{"compound": "KInBiH", "space_group": "P3m1", "method": "HSE06 hybrid DFT", "theoretical band gap [eV]": 0.58}
{"compound": "monoclinic Cu2SiS3", "space_group": "Cc", "system": "shear strain of +5.4% between the [100] and [010] directions", "observed": "unstrained Cu2SiS3 (Cc): band gap 2.56 eV (powder)", "method": "DD-RSH-CAM", "theoretical band gap [eV]": 2.99}
{"compound": "Cd4PbTe5", "space_group": "R-3m", "method": "HSE06 hybrid DFT", "theoretical band gap [eV]": 0.00}
{"compound": "BaInSn4", "space_group": "Immm", "method": "r2SCAN+SOC", "theoretical band gap [eV]": 0.00}
{"compound": "Ru4Rh2NiAl7", "space_group": "C2/m", "system": "under 6 GPa pressure", "method": "HISS", "theoretical band gap [eV]": 0.00}
{"compound": "LuVAsO", "space_group": "Pmma", "method": "r2SCAN+D3(BJ)", "theoretical band gap [eV]": 0.43}
{"compound": "sodium antimony disulfide", "space_group": "C2/c", "observed": "band gap 1.73 eV (monoclinic, powder, 300 K, UV-Vis diffuse reflectance)", "method": "WC", "theoretical band gap [eV]": 0.38}
{"compound": "In3Ga4P6As", "space_group": "R3m", "method": "GW (G0W0@HSE06)", "theoretical band gap [eV]": 1.77}
{"compound": "YSeCl", "space_group": "Pmmn", "method": "vdW-DF-C09", "theoretical band gap [eV]": 2.15}
{"compound": "CaBeNH", "space_group": "P3m1", "method": "HSEsol", "theoretical band gap [eV]": 2.69}
{"compound": "Y4Bi2Se9", "space_group": "P-1", "method": "DFT-LDA", "theoretical band gap [eV]": 1.46}
{"compound": "Y2CrNiGe4", "space_group": "Amm2", "method": "HISS", "remark": "not the ground state; doubtful: it relaxed to a cell whose proportions differ from the given one's by over 8%", "theoretical band gap [eV]": 0.00}
{"compound": "C14H14Cl2N2OCd", "space_group": "P-1", "method": "M06-2X", "theoretical band gap [eV]": 5.29}
{"compound": "MgMn2GeO6", "space_group": "R3", "method": "HSE06 hybrid DFT", "theoretical band gap [eV]": 2.36}
{"compound": "Cr8Co", "space_group": "I4/mmm", "system": "+1.2% uniaxial strain parallel to [100]", "method": "DFT (PBEsol)", "theoretical band gap [eV]": 0.00}
{"compound": "C4H4O2", "space_group": "P-1", "system": "under 2 GPa pressure", "method": "rVV10", "theoretical band gap [eV]": 3.46}
{"compound": "Mg3Zn3Se5Te", "space_group": "P3m1", "method": "HSEsol", "theoretical band gap [eV]": 1.72}
{"compound": "Mg2Au2Ga", "space_group": "Immm", "system": "+2% biaxial strain in the (010) plane", "method": "DFT (PBEsol)", "theoretical band gap [eV]": 0.00}
{"compound": "BeCu2GeS4", "space_group": "I-4", "system": "(001) biaxial strain, ε_∥ = -1.5%, ε_⊥ = 0", "method": "GW (G0W0@r2SCAN)", "theoretical band gap [eV]": 2.19}
{"compound": "corundum-type Mg4Ta2O9", "space_group": "P-3c1", "system": "at 6 GPa", "method": "mBJ", "theoretical band gap [eV]": 5.90}
{"compound": "TiAl2", "space_group": "Cmmm", "system": "under 3 GPa pressure", "method": "DFT-LDA", "theoretical band gap [eV]": 0.00}
{"compound": "GeSi3O8", "space_group": "Cmmm", "method": "DFT-LDA", "theoretical band gap [eV]": 3.81}
{"compound": "thallium lead trichloride", "space_group": "Pnma", "system": "with the lattice vectors of TlPbBr3", "method": "GW (G0W0@r2SCAN)", "remark": "doubtful: a control may not isolate what it is meant to, or may not be quite as described", "theoretical band gap [eV]": 4.66}
{"compound": "TiSnS4", "space_group": "P2/m", "method": "SCAN", "theoretical band gap [eV]": 0.00}
{"compound": "BaLi2Si", "space_group": "P63/mmc", "method": "HSE06 hybrid DFT", "theoretical band gap [eV]": 0.00}
{"compound": "Ti3Cu", "space_group": "Pm-3m", "method": "LAK", "theoretical band gap [eV]": 0.00}
{"compound": "ZrCoNiZn", "space_group": "F222", "system": "biaxial ε_∥ = +3%, (110) plane", "method": "HSE06 hybrid DFT", "theoretical band gap [eV]": 0.00}
{"compound": "GeBiSbS4", "system": "sheet", "method": "DFT (PBEsol)", "remark": "doubtful: the gap is so narrow that the bands may be crossed or inverted", "theoretical band gap [eV]": 0.05}
{"compound": "La2Co4InGa3", "space_group": "P-4m2", "system": "+1% uniaxial strain parallel to [001]", "method": "TASK", "theoretical band gap [eV]": 0.00}
{"compound": "WMoO6", "system": "sheet", "method": "HSE06 hybrid DFT", "theoretical band gap [eV]": 2.77}
{"compound": "SnV4CGe4", "space_group": "I-4m2", "method": "DFT (PBEsol)", "theoretical band gap [eV]": 0.00}
{"compound": "Al7NP6", "space_group": "I-4m2", "method": "DFT-LDA", "theoretical band gap [eV]": 1.34}